Calculated properties

[PBEsol] tetragonal ruthenium tungsten oxide RuWO₅ [I4mm, no. 107]: magnetic moment = 0.13 μB per atom
[PET-OMat-S (machine-learned potential)] orthorhombic V₂Co₃Ni intermetallic [Cmmm, no. 65]: shear modulus (Hill average) = 92.63 GPa, Young's modulus (Hill average) = 243.5 GPa, Poisson's ratio (Hill average) = 0.314, longitudinal speed of sound in a polycrystal = 6.405 km/s, transverse speed of sound in a polycrystal = 3.334 km/s, elastic Debye temperature = 496.4 K
[LDA] rhombohedral tungsten molybdenum telluride WMoTe₄ [R3m, no. 160]: formation energy = -0.18 eV per atom
[HSE06] rhombohedral niobium selenide Nb₃Se₂ [R3̄m, no. 166]: density of states within about 0.2 eV of the Fermi level = 0.690 states/eV per atom
[PBEsol] tetragonal sodium tetraiodoaluminate [I4̄, no. 82]: elastic constant C33 = 5.83 GPa, elastic constant C44 = 1.04 GPa, Poisson's ratio (Hill average) = 0.416, longitudinal speed of sound in a polycrystal = 1.282 km/s, transverse speed of sound in a polycrystal = 0.487 km/s, elastic Debye temperature = 46.11 K
[LDA] monoclinic Na₂LiAgBe₄Sb₄ [C2/m, no. 12]: electron effective mass = 0.39 electron masses
[PBEsol] orthorhombic calcium tin sulfide CaSnS₃ [Pnma, no. 62]: calculated smallest direct gap = 0.864 eV; vs experiment: CaSnS3 (orthorhombic, Pnma): band gap 1.72 eV (film)
[PBEsol] tetragonal MgAg₂SiS₄ [P4̄2m, no. 111]: elastic Debye temperature = 263.7 K
[EAM (force field)] cubic TaPtAl intermetallic [F4̄3m, no. 216], -1.2% uniaxial strain along [110]: energy relative to the unstrained cell = -9.474 meV/atom, uniaxial stress, positive in tension = 1.236 GPa
[SOGGA] tetragonal lutetium nickel silicide LuNi₂Si₂ [I4/mmm, no. 139], +2% uniaxial strain along [100]: calculated band gap = 0.00 eV
[r2SCAN] YScO4 [Cm], -1% biaxial strain in the (010) plane: longest distance from Y to its first shell of neighbours = 2.368 Å, strain normal to the (010) plane = 1.178 %
[r2SCAN] Nb2O5 [Ama2] (remark: doubtful: the cells may differ in a second way, such as a distortion that only some of them made, so their differences needn't come from the stated change): highest zone-centre vibration of the computed cell = 1016 cm⁻¹
[LDA (VWN)] MgInBr2Cl [P4/mmm], +1% uniaxial strain along [110]: calculated band gap = 2.66 eV
[WC] triclinic silver tin chloride AgSnCl₃ [P1, no. 1]: electron effective mass = 1.02 electron masses
[LDA] hexagonal SiSn [P6̄m2, no. 187], at 3 GPa: calculated band gap = 0.15 eV
[r2SCAN] triclinic scandium dioxide [P1̄, no. 2]: density of states within about 0.2 eV of the Fermi level = 0.313 states/eV per atom
[optB86b-vdW] monoclinic cadmium thorium bromide CdThBr₆ [C2/m, no. 12]: hole mass (harmonic mean over directions) = 1.722 m_e
[PBEsol] cubic francium rubidium bismuth hydride Fr₂RbBiH₆ [Fm3̄m, no. 225]: mean electronic relative permittivity = 4.525, long-wavelength refractive index (mean over directions) = 2.127, birefringence (extraordinary less ordinary index) = 0.000
[HSE03] orthorhombic dicopper tin trisulfide [Imm2, no. 44] (remark: doubtful): calculated band gap = 0.41 eV
[GFN1-xTB (tight binding)] GaAl2As3 [I-4m2], -1% uniaxial strain along [001]: energy relative to the unstrained cell = 0.318 meV/atom, uniaxial stress, positive in tension = -0.466 GPa
[HSE06] CsCl-type iron monoaluminide: density of states within about 0.4 eV of the Fermi level = 0.324 states/eV per atom, spin polarisation near the Fermi level = -48.26 %, largest spin moment on one atom = 2.691 μB; vs experiment: ordered moment 0 μB (for Fe)
[r2SCAN] Nb10CoIr [C2/m]: density = 9.633 g/cm³, mean distance to the nearest neighbour = 2.756 Å, lattice constant a = 9.140 Å, lattice constant b = 6.530 Å, lattice constant c = 7.189 Å, β of the conventional cell = 108.5 °
[PBEsol] hexagonal hafnium gallium boride Hf₂GaB₆ [P6/mmm, no. 191]: volume = 9.6 Å³ per atom
[r2SCAN] Ba2BiSbO6 [C2/m]: volume = 15.7 Å³ per atom; vs experiment: volume 15.54 Å³/atom (diffraction)